Simulation summary

GW (G0W0@PBE) gives strontiofluorite (SrF2) (at 5 GPa) a theoretical smallest direct gap of 10.66 eV. DFT (PBEsol) predicts that Cs2AgInCl6 double perovskite [Fm-3m] (on the lattice of Cs2AgBiCl6) has a theoretical smallest direct gap of 0.923 eV. GW (G0W0@PBE) gives antifluorite Li2Te [Fm-3m, No. 225] (+1.2% uniaxial strain along [111]) a theoretical smallest direct gap of 4.584 eV. Experiment gives ScCuO2 (3-layer polytype, R-3m) at ambient pressure an optical gap of 3.88 eV (powder, UV-vis absorption spectra). GLLB-SC predicts that delafossite ScCuO2 [R-3m] (at 5 GPa) has a theoretical smallest direct gap of 4.800 eV. mBJ predicts that double perovskite Ba2InTaO6 has a theoretical smallest direct gap of 5.434 eV. PBE+D3 predicts that InAl2N3 [P3m1, No. 156] (-1.5% biaxial strain in the (0001) plane) has a theoretical smallest direct gap of 1.154 eV. DFT (PBEsol) predicts that CuAlO2 [P6_3/mmc, No. 194] (on the lattice of CuGaO2) has a theoretical smallest direct gap of 2.296 eV. rSCAN gives rhombohedral Al4C3 (-2.4% biaxial strain in the (0001) plane, other dimensions held) a theoretical smallest direct gap of 2.374 eV. In experiments on BaS (Fm-3m), the smallest direct gap is 3.94 eV (NaCl structure, 2 K, at X). DFT (r2SCAN) gives rocksalt BaS a theoretical smallest direct gap of 2.615 eV. DFT (LDA) gives zinc-blende BeS [F-43m] a theoretical smallest direct gap of 5.628 eV. In the lab, NaF (NaCl structure, Fm-3m) at ambient pressure shows a band gap of 11.6 eV. DFT (PBEsol) gives B1 NaF (at 3 GPa) a theoretical smallest direct gap of 6.470 eV. DFT (PBEsol) gives In2GaN3 [Immm] a theoretical smallest direct gap of 0.399 eV.